{"compound": "MgY6Se8", "space_group": "Fm-3m", "method": "r2SCAN+rVV10", "Y 4d partial density of states at the Fermi level per eV per Y atom": 0.48, "Se 4p partial density of states at the Fermi level per eV per Se atom": 0.046}
{"compound": "Hf2UNa2Te6", "space_group": "C2/m", "method": "r2SCAN+rVV10", "formation energy per atom [eV atom⁻¹]": -1.03}
{"compound": "SnPtMg", "space_group": "Pnma", "method": "DFT (r2SCAN)", "hyperbolic window width [eV]": 0.00, "average interband dielectric loss factor ε″ over the 800–2500 nm band": 41}
{"compound": "IrCoBaO6", "space_group": "P312", "system": "193Ir Mössbauer spectrum", "method": "DFT (r2SCAN)", "Ir Mössbauer isomer shift with respect to iridium metal [mm/s]": 1.13}
{"compound": "ZrCdAc2O6", "space_group": "P21/c", "method": "r2SCAN shifted to the HSE06 gap", "n∞": 2.04, "high-frequency dielectric constant": 4.14, "refractive index n (λ = 589 nm)": 2.07, "optical anisotropy Δn in the long-wavelength limit": 0.025, "Δn(589 nm)": 0.027, "Abbe number": 41}
{"compound": "manganese disulphide", "space_group": "P21/m", "experimental value": "MnS2 (Pa-3): band gap 2.0 eV (approximate value quoted from Zhou et al.)", "method": "hybrid DFT (HSE06)", "calculated band gap [eV]": 0.69}
{"compound": "URb2I4Br2", "space_group": "C2/m", "method": "r2SCAN+U", "magnitude of the spin contribution to the uranium magnetic moment in the presence of SOC [Bohr magnetons]": 1.87}
{"compound": "Mo16GdO44", "space_group": "P1", "system": "155Gd Mössbauer spectrum", "method": "DFT (r2SCAN)", "Gd isomer shift relative to the SmPd3 source [mm/s]": 0.62, "Gd Mössbauer quadrupole coupling constant e²qQ [mm/s]": -3.50, "zz component of the Gd electric-field-gradient tensor in its principal axis system [×10²¹ V/m²]": -7.96, "asymmetry parameter of the electric field gradient at Gd": 0.95}
{"compound": "GaEuTeO6", "space_group": "P312", "method": "DFT (r2SCAN)", "electron DOS mass mde [m₀]": 11, "effective density of states in the conduction band at room temperature [cm⁻³]": 8.9e+20, "energy separation to the next conduction band of the same spin [eV]": 3.34, "energy distance to the bottom of the conduction band of opposite spin [eV]": 3.25, "hole effective mass mh* [m₀]": 4.1, "density-of-states mass md* for holes [m₀]": 4.3}
{"compound": "Sc5AuSe4", "space_group": "I4/m", "method": "DFT (r2SCAN)", "hyperbolic window width [eV]": 0.00, "average interband dielectric loss factor ε″ over the 800–2500 nm band": 30}
{"compound": "PtNi3", "space_group": "Pmmm", "method": "DFT (r2SCAN)", "unscreened Drude plasma energy [eV]": 6.64, "minimum unscreened plasma energy over polarizations [eV]": 6.41, "quasi-static Q_LSPR (−ε1/ε2) at 633 nm": 0.66, "solar energy absorption of an opaque layer [%]": 27, "visible transmittance T_vis at a film thickness of 10 nm [%]": 18, "hyperbolic window width [eV]": 0.00}
{"compound": "InZr2HfN", "space_group": "P4/mmm", "method": "DFT (r2SCAN)", "interband part of Im ε(ω) at a photon energy of 0.5 eV": 69, "interband part of Im ε(ω) at a photon energy of 0.75 eV": 38, "interband part of Im ε(ω) at a photon energy of 1 eV": 27, "interband part of Im ε(ω) at a photon energy of 1.25 eV": 21, "interband part of Im ε(ω) at a photon energy of 1.5 eV": 18, "interband part of Im ε(ω) at a photon energy of 2 eV": 17}
{"compound": "Fe6V5Ti", "space_group": "Cmmm", "method": "DFT (r2SCAN)", "zz component of the Ti electric-field-gradient tensor in its principal axis system [×10²¹ V/m²]": 0.08, "asymmetry parameter of the electric field gradient at Ti": 0.74, "Ti quadrupolar coupling constant CQ (absolute value) [MHz]": 0.493, "max. NQR freq. (Ti) [MHz]": 0.100}
{"compound": "SnK2As2O6", "space_group": "P-3m1", "method": "DFT (r2SCAN)", "average electron effective mass [m₀]": 0.59}
{"compound": "LiPd5Tl2", "space_group": "I4/mmm", "method": "DFT (r2SCAN)", "zz component of the Li electric-field-gradient tensor in its principal axis system [×10²¹ V/m²]": -0.13, "asymmetry parameter of the electric field gradient at Li": 0.00, "Li quadrupolar coupling constant CQ (absolute value) [MHz]": 0.121, "max. NQR freq. (Li) [MHz]": 0.061, "zz component of the Tl electric-field-gradient tensor in its principal axis system [×10²¹ V/m²]": 8.67, "asymmetry parameter of the electric field gradient at Tl": 0.10}
{"compound": "Ag2SrF4", "space_group": "Cmmm", "method": "DFT (r2SCAN)", "electron effective mass me* along the c direction [m₀]": 0.42, "me*[100] [m₀]": 0.48, "electron effective mass along the b axis [m₀]": 0.48}
{"compound": "PuY3Tl4Se8", "space_group": "R-3m", "method": "r2SCAN+rVV10", "largest sphere-integrated spin magnetic moment [Bohr magnetons]": 4.82}
{"compound": "β-CeKF4", "method": "r2SCAN+U", "zz component of the K electric-field-gradient tensor in its principal axis system [×10²¹ V/m²]": 1.45, "asymmetry parameter of the electric field gradient at K": 0.75, "K quadrupolar coupling constant CQ (absolute value) [MHz]": 2.12, "max. NQR freq. (K) [MHz]": 1.16}
{"compound": "Sn2PdFeNb2", "space_group": "I-42d", "method": "DFT (r2SCAN)", "formation energy per atom [eV atom⁻¹]": -0.22}
{"compound": "YInTe3", "space_group": "Ama2", "method": "hybrid DFT (HSE06)", "calculated band gap [eV]": 1.43}
{"compound": "YSb3S6", "space_group": "P21/m", "method": "DFT (r2SCAN)", "r2SCAN Eg w/o SOC [eV]": 1.10}
{"compound": "Ir2Ni4Sr3As6", "space_group": "Immm", "method": "DFT (r2SCAN)", "zz component of the Ni electric-field-gradient tensor in its principal axis system [×10²¹ V/m²]": 3.73, "asymmetry parameter of the electric field gradient at Ni": 0.32, "Ni quadrupolar coupling constant CQ (absolute value) [MHz]": 14.6, "max. NQR freq. (Ni) [MHz]": 7.42}
{"compound": "Sc3Se2S", "space_group": "Immm", "method": "DFT (r2SCAN)", "C11 [GPa]": 146, "C12 [GPa]": 33.8, "C13 [GPa]": 75.6, "C22 [GPa]": 220, "C23 [GPa]": 41.6, "C33 [GPa]": 144}
{"compound": "Pt2TaTi5", "space_group": "P-4m2", "method": "DFT (r2SCAN)", "total magnetic moment per atom [Bohr magnetons per atom]": 0.00}
{"compound": "CoCa2LiN2", "space_group": "P42/mnm", "method": "DFT (r2SCAN)", "total magnetic moment per atom [Bohr magnetons per atom]": 0.33}
{"compound": "CrNi3P4", "space_group": "Pm", "method": "DFT (r2SCAN)", "C11 [GPa]": 299, "C12 [GPa]": 88.9, "C13 [GPa]": 114, "C22 [GPa]": 194, "C23 [GPa]": 69.9, "C33 [GPa]": 239}
{"compound": "ScNi2Ac3O9", "space_group": "P-3m1", "method": "r2SCAN+U", "shortest Ni–O distance [angstrom]": 1.93, "shortest Sc–O distance [angstrom]": 2.04, "shortest Ac–O distance [angstrom]": 2.75}
{"compound": "CoLaBaO4", "space_group": "Cm", "method": "r2SCAN+U", "product of resistivity and electron mean free path along the least favourable axis [×10⁻¹⁶ Ω m²]": 583, "spin polarisation of the current [%]": 100}
{"compound": "PdNi3Zr2HfAs4", "space_group": "Pm", "method": "DFT (r2SCAN)", "formation energy per atom [eV atom⁻¹]": -0.84}
{"compound": "Mo2VBaO8", "space_group": "P-3m1", "method": "r2SCAN+U", "average Bader volume of Ba [Å³]": 24.7, "average Bader volume of V [Å³]": 9.1, "average Bader volume of Mo [Å³]": 11.4, "average Bader volume of O [Å³]": 17.4}
{"compound": "CeNa9Si4S12", "space_group": "C2", "method": "DFT (r2SCAN)", "total magnetic moment per atom [Bohr magnetons per atom]": 0.00}
{"compound": "AmAl2EuO6", "space_group": "Imm2", "method": "DFT (r2SCAN)", "formation energy per atom [eV atom⁻¹]": -3.30}